crystal; space group; system; functional; atomic volume [Å³/atom]; experimental value
rhombohedral Hf2Te3; No. 148; -; r2SCAN+rVV10; 27.6; -
triclinic (NOF2)(BF4); No. 1; -; r2SCAN+rVV10; 11.5; -
rhombohedral TlAl3Te5; No. 155; -; r²SCAN; 33.9; -
cubic Sn(PF6)2; No. 227; -; HSE06+D3; 16.9; -
monoclinic Pb2CdMn2Se3Br4; No. 12; -; r2SCAN+U+rVV10; 26.3; -
triclinic K2Mg3Te4; No. 1; -; r2SCAN+rVV10; 34.3; -
monoclinic TmTa5B12; No. 10; -; r²SCAN; 9.4; -
hexagonal LiSrP; No. 194; -; r2SCAN+rVV10; 22.0; -
monoclinic Bi2FeAlO6; No. 4; -; r²SCAN; 12.8; -
ZnGa5Ge2N8; P-42m; -; r²SCAN; 11.6; -
triclinic TlBaLaSi3O9; No. 2; -; r²SCAN; 15.3; -
murdochite-type Mg6MnO8; -; -; r2SCAN+U; 9.8; -
V3Cr3GaGe; Ia-3; -; r²SCAN; 13.4; -
monoclinic BaCu3AuTe2; No. 11; -; r²SCAN; 22.6; -
trigonal HgBr2 (mercuric bromide); No. 164; -; r2SCAN+rVV10; 29.4; HgBr2 (Cmc21): volume 32.73 Å³/atom (diffraction)
Hf4BiN2; R-3m; -; HSE06+D3; 16.2; -
Sc2Fe3Ga4; Fmmm; -; r²SCAN; 15.3; -
rhombohedral LuTaC2; No. 166; -; r²SCAN; 12.4; -
trigonal NaZnGa3As2Se2; No. 156; -; r²SCAN; 23.1; -
rhombohedral Mg4GeO6; No. 166; -; HSE06; 10.4; -
hexagonal Ba5Y3Zn3TaO15; No. 186; -; r²SCAN; 14.9; -
orthorhombic Sc2Pt6Ga15; No. 63; no spin; r²SCAN; 16.7; -
rhombohedral K2Na2BeP2; No. 166; -; r²SCAN; 27.9; -
rhombohedral ZnGaPS; No. 160; -; r²SCAN; 20.0; -